Simulation summary

CoBO3 (space group R-3c) / DFT (r2SCAN) / bulk modulus 243 GPa
TaNb4Fe4P4 (space group I4/m, No. 87) / DFT (r2SCAN) / bulk modulus 206 GPa
Mn4NiIr (space group P4/mmm, No. 123) / DFT (r2SCAN) / bulk modulus 129 GPa
Ba2La4CuPtO10 (space group Cmmm, No. 65) / r2SCAN+U / bulk modulus 124 GPa
Sm2MgS4 (space group Fd-3m, No. 227) / DFT (r2SCAN) / bulk modulus 64 GPa
K8SrCdW4ReO20(AsO4) (space group P1) / DFT (r2SCAN) / bulk modulus 28 GPa
WC-type VN / DFT (r2SCAN) / bulk modulus 356 GPa [measured: VN (B1, Fm-3m): bulk modulus = 268 GPa (film on MgO substrate)]
Li2C2O4·6H2O (space group P-1, No. 2) / r2SCAN+rVV10 / bulk modulus 24 GPa
Li3Co2CrO6 (space group P-3m1, No. 164) / r2SCAN+U / bulk modulus 155 GPa
VMo3S8 (space group P-6m2, No. 187) / DFT (r2SCAN) / bulk modulus 41 GPa
FeB (space group Cmcm, No. 63) / DFT-PBEsol / bulk modulus 305 GPa [measured: FeB (Pnma): bulk modulus = 248 GPa (powder, X-ray diffraction in a diamond anvil cell to 24 GPa)]
LiMgSc3V2N6 (space group R3m, No. 160) / DFT (r2SCAN) / bulk modulus 193 GPa
Mg2Mn2C3 (space group C2/m) / DFT (r2SCAN) / bulk modulus 125 GPa
Co8Ni15B6 (space group Fm-3m, No. 225) / DFT (r2SCAN) / bulk modulus 237 GPa
ZnAl2S4 (space group Fd-3m) / DFT (r2SCAN) / bulk modulus 95 GPa
LuCr2Zn4 (space group I4/mmm) / DFT (r2SCAN) / bulk modulus 94 GPa